Computed values

1. C11b tungsten silicide, (001)-oriented surface, 15.6 Å film: rev-vdW-DF2 D(E) averaged from about 0.2 eV below to about 0.2 eV above EF 0.395 states/eV per atom
2. ruthenium metal (#225): optB86b-vdW D(E) averaged from about 0.2 eV below to about 0.2 eV above EF 1.055 states/eV per atom, average Fermi velocity 6.963 10⁵ m/s
3. titanium monosilicide, thin (100)-oriented layer, about 7 Å thick: optB86b-vdW D(E) averaged from about 0.2 eV below to about 0.2 eV above EF 0.671 states/eV per atom
4. thallium metal, thin (0001)-oriented layer, about 14 Å thick, with In for the outermost Tl: LDA D(E) averaged from about 0.2 eV below to about 0.2 eV above EF 0.560 states/eV per atom
5. NiAs-type vanadium monophosphide (#194), (101̄0)-oriented surface, 10.9 Å film: GGA-PBE (remark: doubtful) D(E) averaged from about 0.2 eV below to about 0.2 eV above EF 0.795 states/eV per atom, largest single-site spin moment (m_max) 0.853 Bohr magnetons
6. RuNiCu₃ (#107), (110)-oriented surface, 7.1 Å film: LDA D(E) averaged from about 0.2 eV below to about 0.2 eV above EF 1.167 states/eV per atom, spin polarization near the Fermi level -11.95 %, largest single-site spin moment (m_max) 0.874 Bohr magnetons
7. Fe₂CoAl (#123), (110)-oriented surface, 5.7 Å film: GGA-PBEsol D(E) averaged from about 0.2 eV below to about 0.2 eV above EF 1.086 states/eV per atom, spin polarization near the Fermi level -59.99 %, largest single-site spin moment (m_max) 2.468 Bohr magnetons
8. ordered Hf₀.₅Ti₀.₅N (#123), (110)-oriented surface, 4.4 Å film: GGA-PBEsol D(E) averaged from about 0.2 eV below to about 0.2 eV above EF 0.515 states/eV per atom
9. NiAl₂ (#71), (001)-oriented surface, 16.0 Å film: LDA D(E) averaged from about 0.2 eV below to about 0.2 eV above EF 0.440 states/eV per atom
10. Ti₃NbCN₃ (#8), (010)-oriented surface, 7.5 Å film: r²SCAN D(E) averaged from about 0.2 eV below to about 0.2 eV above EF 0.440 states/eV per atom
11. Ni2B (I4/mcm), (101) surface, 6.5 Å film: PBE+rVV10L D(E) averaged from about 0.2 eV below to about 0.2 eV above EF 0.677 states/eV per atom
12. In6Al (C2/m), (100) surface, 17.5 Å film: rev-vdW-DF2 D(E) averaged from about 0.2 eV below to about 0.2 eV above EF 0.490 states/eV per atom
13. Fe₂Ni₃, thin (100)-oriented layer, about 7 Å thick ({211} on the underlying cubic axes): GGA-PBEsol D(E) averaged from about 0.2 eV below to about 0.2 eV above EF 1.057 states/eV per atom, spin polarization near the Fermi level -66.76 %, largest single-site spin moment (m_max) 2.879 Bohr magnetons
14. W2MoSi6 (Immm), (001) surface, 14.5 Å film: GGA-PBE D(E) averaged from about 0.2 eV below to about 0.2 eV above EF 0.435 states/eV per atom
15. HfZrTi₂N₂ (#65), (100)-oriented surface, 10.4 Å film: optB88-vdW D(E) averaged from about 0.2 eV below to about 0.2 eV above EF 0.655 states/eV per atom
16. L10 iron palladium: GGA-PBEsol D(E) averaged from about 0.2 eV below to about 0.2 eV above EF 0.632 states/eV per atom, average Fermi velocity 4.689 10⁵ m/s, spin polarization near the Fermi level -57.60 %, largest single-site spin moment (m_max) 2.869 Bohr magnetons; vs observed: ordered moment 3.01 μB (for Fe, extrapolated from room temperature to 0 K, by neutron diffraction)